- trigonal ordered HfS0.75Se0.75Te0.5 in P3m1: rVV10 near-Fermi-level density of states (DOS, window half-width ≈ 0.4 eV) 0.249 states/eV per atom, Hill shear modulus 18.39 GPa, aggregate Young's modulus Y (VRH) 46.70 GPa, single-crystal elastic constant C11 100.8 GPa, single-crystal elastic constant C12 21.54 GPa, single-crystal elastic constant C13 12.56 GPa
- MgCdZn4Te6 in Pmm2: DFT (PBEsol) (remark: without LO-TO splitting) highest Γ-point phonon frequency 292 cm^-1
- rhombohedral RbMgZnBO3Br2 in R3: hybrid DFT (HSE06) formation energy from the elements -2.15 eV/atom
- rhombohedral NaBiSTe in R3m: DFT (PBEsol) static relative permittivity 38.5
- Na2CuSbS4 in I-42m: PET-OMAD-S (machine-learned potential) lowest zone-center optical phonon frequency (negative if imaginary) 72.65 cm^-1
- orthorhombic ScZnRhO4 in Imma, +1.5% biaxial strain in the (100) plane, other dimensions held: DFT (r2SCAN) lowest zone-center optical phonon frequency (negative if imaginary) 120.4 cm^-1
- PbN3Cl in P21/m, +0.8% uniaxial strain along [001]: SevenNet-l3i5 (machine-learned potential) (remark: doubtful: it relaxed to a cell whose proportions differ from the given one's by over 8%) average volume per atom 18.5 Å³ per atom
- cubic LiTaIrAl in F-43m, +4.5% biaxial strain in the (001) plane: DFT (r2SCAN) average volume per atom 15.1 Å³ per atom
- orthorhombic SiC in Pnnm, at 3 GPa: DFT (PBEsol) (remark: without LO-TO splitting) highest Γ-point phonon frequency 963 cm^-1; vs observed: SiC (3-layer polytype, F-43m) at ambient pressure: highest zone-centre phonon = 795 cm⁻¹ (Raman)
- monoclinic SrInClBr2 in P2_1/m, -2.4% biaxial strain in the (001) plane: DFT (r2SCAN) (remark: without LO-TO splitting) highest Γ-point phonon frequency 195 cm^-1
- Ag2ZnGeTe4 in I-42m: rev-vdW-DF2 formation energy from the elements -0.17 eV/atom
- orthorhombic ordered ScNi4Al0.5In0.5 in Immm: MACE-MPA-0 (machine-learned potential) transverse sound velocity vt of the polycrystalline aggregate 2.908 km s⁻¹, θD from the mean sound velocity 401.3 K